First-principles data

Calculations on cubic SnBaO3 with DFT (PBE) yield a modulus of rigidity (Hill average) of 90.22 GPa, a Hill-averaged Young's modulus of 222.1 GPa, a second-order elastic constant C11 of 258.5 GPa, a second-order elastic constant C12 of 77.34 GPa and a second-order elastic constant C44 of 89.99 GPa. When it is measured, the shear modulus is 99.9 GPa (ceramic, 298 K, 95% dense) and the Young's modulus is 244 GPa (powder, ultrasonic pulse-echo). With DFT (LDA), we obtain for 2H-CuYO2 a modulus of rigidity (Hill average) of 35.51 GPa, a Hill-averaged Young's modulus of 98.17 GPa, a second-order elastic constant C11 of 204.1 GPa, a second-order elastic constant C12 of 76.25 GPa and a second-order elastic constant C13 of 105.1 GPa. Calculations on ordered Hf0.5Ti0.5Ge (space group P4/mmm) with PET-OMat-S (machine-learned potential) yield a modulus of rigidity (Hill average) of 35.31 GPa, a Hill-averaged Young's modulus of 95.85 GPa, a second-order elastic constant C11 of 162.2 GPa, a second-order elastic constant C12 of 132.9 GPa, a second-order elastic constant C13 of 41.17 GPa and a second-order elastic constant C33 of 252.0 GPa. Calculations on rutile SnO2 (space group P4_2/mnm) with DFT (PBEsol) yield a modulus of rigidity (Hill average) of 88.20 GPa, a Hill-averaged Young's modulus of 229.5 GPa, a second-order elastic constant C11 of 230.4 GPa, a second-order elastic constant C12 of 163.1 GPa and a second-order elastic constant C13 of 144.2 GPa. Experimentally, SnO2 (P42/mnm) has a shear modulus of 98 GPa (polycrystal, ultrasonic), a Young's modulus of 230 GPa (typical, dense ceramic), a C11 of 261.7 GPa (cassiterite (rutile structure), 298 K), a C12 of 177 GPa (single crystal, ultrasonic pulse superposition) and a C13 of 155.5 GPa (cassiterite (rutile structure), 298 K). Calculations on GaSb (+2.4% (001) biaxial strain) with DFT (PBEsol) yield a modulus of rigidity (Hill average) of 30.13 GPa, a Hill-averaged Young's modulus of 74.19 GPa, an energy difference ΔE with respect to the unstrained lattice of 7.540 meV/atom, an average of the two in-plane principal stresses (tension taken as positive) of 1.829 GPa, a Poisson's ratio from the Hill-averaged bulk and shear moduli of 0.231 and a polycrystalline longitudinal elastic wave velocity vl of 3.982 km s⁻¹. In the lab, unstrained GaSb (F-43m) shows a shear modulus of 34.2 GPa (isotropic average of measured elastic constants) and a longitudinal speed of sound of 4.3 km/s. In the lab, unstrained GaSb (sphalerite, F-43m) shows a Young's modulus of 76 GPa. In the lab, unstrained GaSb (zincblende, F-43m) shows a Poisson's ratio of 0.31. Calculations on β-Y2Si2O7 (space group C2/m) with DFT (PBEsol) yield a modulus of rigidity (Hill average) of 59.50 GPa, a Hill-averaged Young's modulus of 157.0 GPa, a Poisson's ratio from the Hill-averaged bulk and shear moduli of 0.319, a polycrystalline longitudinal elastic wave velocity vl of 7.457 km s⁻¹ and a S-wave velocity of the polycrystalline material of 3.842 km s⁻¹. Experimentally, Y2Si2O7 (C2/m) has a shear modulus of 65 GPa, a Young's modulus of 170 GPa and a Poisson's ratio of 0.32. Calculations on MoTaN2 (space group P-6m2) with PET-OMat-S (machine-learned potential) yield a modulus of rigidity (Hill average) of 184.1 GPa, a Hill-averaged Young's modulus of 470.5 GPa, a second-order elastic constant C11 of 601.4 GPa, a second-order elastic constant C12 of 211.5 GPa, a second-order elastic constant C13 of 222.0 GPa and a second-order elastic constant C33 of 673.3 GPa. With PET-OMAD-S (machine-learned potential), we obtain for In2AlAs3 (space group I-4m2) a modulus of rigidity (Hill average) of 27.43 GPa, a Hill-averaged Young's modulus of 71.02 GPa, a second-order elastic constant C11 of 100.6 GPa, a second-order elastic constant C12 of 27.41 GPa, a second-order elastic constant C13 of 45.61 GPa and a second-order elastic constant C33 of 79.91 GPa. Calculations on RhAg3 (space group P-6m2) with PET-OMat-S (machine-learned potential) yield a modulus of rigidity (Hill average) of 39.15 GPa, a Hill-averaged Young's modulus of 105.7 GPa, a second-order elastic constant C11 of 189.9 GPa, a second-order elastic constant C12 of 103.0 GPa, a second-order elastic constant C13 of 70.20 GPa and a second-order elastic constant C33 of 188.7 GPa. Calculations on ordered Ta0.5Nb0.5N (space group P-6m2) with DFT (r2SCAN) yield a modulus of rigidity (Hill average) of 244.2 GPa, a Hill-averaged Young's modulus of 592.6 GPa, a second-order elastic constant C11 of 642.1 GPa, a second-order elastic constant C12 of 208.7 GPa, a second-order elastic constant C13 of 143.2 GPa and a second-order elastic constant C33 of 837.0 GPa. Calculations on HfSiC2 (space group P3m1) with DFT (PBEsol) yield a modulus of rigidity (Hill average) of 61.55 GPa, a Hill-averaged Young's modulus of 165.0 GPa, a second-order elastic constant C11 of 286.6 GPa, a second-order elastic constant C12 of 102.2 GPa and a second-order elastic constant C13 of 133.7 GPa. With PET-OMAD-S (machine-learned potential), we obtain for Co2IrTa (space group P4/mmm) a modulus of rigidity (Hill average) of 159.4 GPa, a Hill-averaged Young's modulus of 402.4 GPa, a second-order elastic constant C11 of 445.1 GPa, a second-order elastic constant C12 of 251.6 GPa, a second-order elastic constant C13 of 184.3 GPa and a second-order elastic constant C33 of 416.0 GPa.